Within DFT-PBEsol, S substituting for P (next to 6 Nb) in TaNb3As2P2 (space group Cm) (16.7% S) is found to have a cell parameter a of 11.95 angstrom, a b-axis length of 3.348 angstrom, a lattice parameter c of 6.791 angstrom, a mean dopant–neighbour distance over the 6 closest atoms of 2.525 angstrom and a per-atom volume change ΔV/V0 of -0.227 %. Within vdW-DF-C09, a (110) film of GaP (about 8 Å thick, with Sb for the outermost P) (remark: doubtful: the gap is so narrow that the bands may be crossed or inverted) is found to have a theoretical minimum direct energy gap of 0.482 eV. Within DFT-PBE, the (010) surface of Zn₂BeS₂Te (space group Imm2) (thickness t = 7.8 Å) is found to have a surface energy per unit area of 0.37 J m-2. Al₄As₃P (space group Pm) was studied in DFT (LDA), where its highest Γ-point phonon frequency of the simulation cell equals 413.5 1/cm and its formation energy referenced to the R-3m phases of AlP and AlAs equals 10.56 meV/atom. Within DFT (LDA), the (001) surface of B20 manganese monosilicide (space group P2₁3) (thickness t = 6.7 Å) is found to have a work function Φ of 4.41 eV. Within DFT-PBE, the (001) surface of Pt2Mo-type Ni₂V (thickness t = 11.4 Å) is found to have a N(E) within ~0.2 eV of EF of 1.259 states/eV per atom. Pd2Ni3 (space group C2/m) was studied in SevenNet-l3i5 (machine-learned potential), where its compression modulus equals 184 GPa. Within DFT-PBE, the (010) surface of Ni₂Pd₃PtSi₃ (space group Amm2) (thickness t = 5.3 Å) is found to have a work function Φ of 4.52 eV. Co₃PdSi₈ (space group Cmmm) was studied in MACE-MPA-0 (machine-learned potential), where its E_f equals -0.41 eV/atom. Within DFT-PBEsol, a Cu-on-Ag substitution (CuAg) (14-fold site) in InAg₄Mg₃ (space group R-3m) (1 of 16 replaced) is found to have a cell parameter a of 4.652 angstrom, a lattice parameter c of 22.82 angstrom, a mean dopant–neighbour distance over the 14 closest atoms of 3.002 angstrom and a per-atom volume change ΔV/V0 of -0.799 %. Within DFT-PBEsol, Al2InGa3Sb6 (space group C2) is found to have a N(E) within ~0.4 eV of EF of 0.386 states/eV per atom and a formation energy referenced to the C222 phases of InGaSb₂ and AlGaSb₂ of -0.745 meV/atom. Within DFT (r2SCAN), Se substituting for Bi (site 2 of 2) in YScPt2Bi2 (space group P-4m2) (1 in 8) is found to have a cell parameter a of 4.659 angstrom, a lattice parameter c of 6.554 angstrom, a mean dopant–neighbour distance over the 4 closest atoms of 2.800 angstrom and a per-atom volume change ΔV/V0 of -0.976 %. Within RPBE, the (001) surface of BiPb (space group Fm-3m) (thickness t = 12.8 Å) (remark: doubtful) is found to have a N(E) within ~0.2 eV of EF of 0.578 states/eV per atom. Within DFT-PBEsol, GaAl4P5 (space group I-4) is found to have a cell volume per atom of 20.4 Å³ per atom. Experiment gives undoped BP (adamantine, F-43m) a band gap of 2.0 eV (300 K). Within DFT (r2SCAN), a neutral B-site vacancy (VB) in zinc-blende boron phosphide (space group F-43m) (54 atoms per supercell) is found to have a theoretical largest energy gap near the Fermi level of 0.653 eV and a theoretical E_gap (HOMO-LUMO) of 0.000 eV. Within DFT-PBEsol, Pb₆S₅Se (space group C2/m) (remark: without LO-TO splitting) is found to have an ω_max(Γ) of 220 1/cm. FeNiKAs₂ (space group I-4m2) was studied in MACE-MPA-0 (machine-learned potential), where its C44 equals 19.51 GPa, its ν (Hill average) equals 0.294, its longitudinal sound velocity vl (polycrystalline) equals 3.680 km s⁻¹, its aggregate shear-wave velocity VS equals 1.988 km s⁻¹ and its θD^el equals 243.9 K. The (110) surface of Zr₅Te₄ (space group I4/m) (thickness t = 7.6 Å) was studied in DFT (r2SCAN), where its average nearest-neighbor distance ⟨dNN⟩ equals 2.909 angstrom, its film thickness (nucleus to nucleus) equals 5.169 angstrom and its smallest interatomic separation equals 2.891 angstrom. Experimentally, Al0.5Ga1.5O3 (alloy, monoclinic beta, C2/m) has a band gap of 5.15 eV (film, XPS energy loss onset). Within HSE06@PBE, a N-on-O substitution (NO) (site 1 of 2) in AlGa₃O₆ (space group R3) (16.7% N-doped) (remark: doubtful) is found to have a theoretical largest energy gap near the Fermi level of 2.042 eV. A Ga-on-Al substitution (GaAl) in Al₂CuNi (space group P4/mmm) (25% Ga-doped) was studied in DFT-PBE, where its N(E) within ~0.4 eV of EF equals 0.238 states/eV per atom. Within MACE-MPA-0 (machine-learned potential), a neutral In-site vacancy (VIn) in In₂AsSb (space group R-3m) (supercell size: 28 atoms, reference: pure elements) is found to have a defect formation enthalpy ΔHf of 0.58 eV. In experiments on Lu2O3 (Ia-3), the band gap is 5.5 eV. Lu2O3 (space group Ia-3) was studied in hybrid DFT (HSE06), where its theoretical largest energy gap near the Fermi level equals 5.412 eV and its theoretical E_gap (HOMO-LUMO) equals 5.412 eV. A neutral native Na interstitial (Naᵢ) in CoMnNa₂As₂ (space group P-4m2) (supercell size: 24 atoms, reference: pure elements) was studied in PET-OMat-S (machine-learned potential), where its defect formation enthalpy ΔHf equals 1.64 eV. Na4Ta2NbBiO12 (space group I4/mmm) was studied in MACE-MPA-0 (machine-learned potential), where its arithmetic mean of the Voigt and Reuss shear moduli equals 89.51 GPa, its Young's modulus (Voigt–Reuss–Hill average) equals 225.8 GPa and its highest Γ-point phonon frequency of the simulation cell equals 879.7 1/cm. Within r2SCAN+D3(BJ), a two-dimensional structure of Mo₂SSe₃ (space group Pmn2₁) (2 ML) (remark: doubtful) is found to have an electron affinity χ of 4.50 eV. The (10-10) surface of Co3Cu3Al2 (space group R-3m) (5.8 Å film) was studied in EAM (force field), where its surface energy per unit area equals 1.75 J m-2. Within MACE-MPA-0+D3(BJ) (machine-learned potential), a neutral O vacancy (site 2 of 8) in HfZrTi2O8 (space group Cm) (36-atom cell, from the pure elements) is found to have a defect formation enthalpy ΔHf of 5.60 eV. Within DFT-PBEsol, a neutral Pd-site vacancy (VPd) in pyrite palladium diselenide (Pd-rich environment, 24 atoms per supercell) is found to have a defect formation enthalpy ΔHf of 0.87 eV. As measured, MnAs (P63/mmc) has an ordered moment of 3.4 μB (NiAs type, for Mn). Within DFT (r2SCAN), α-manganese arsenide is found to have a N(E) within ~0.4 eV of EF of 0.449 states/eV per atom, a spin polarization near EF of 4.58 % and a largest single-site spin moment (m_max) of 3.510 Bohr magnetons. A two-dimensional structure of rhombohedral zinc indium sulfide (number of layers: 1) was studied in PET-MAD-S 1.6+D3(BJ) (machine-learned potential), where its cleavage energy equals 0.57 J m-2. Sb₄SeTe₅ (space group C2/m) was studied in hybrid DFT (HSE06) (remark: doubtful: the step to a band edge, which was taken from another method's bands, may not hold here), where its theoretical bandgap energy equals 0.00 eV. Measurements on bulk NaF (Fm-3m) find a band gap of 11.5 eV. Within HSE06@PBE, the (001) surface of rock-salt NaF (space group Fm-3m) (13.9 Å film) is found to have a theoretical minimum direct energy gap of 7.760 eV.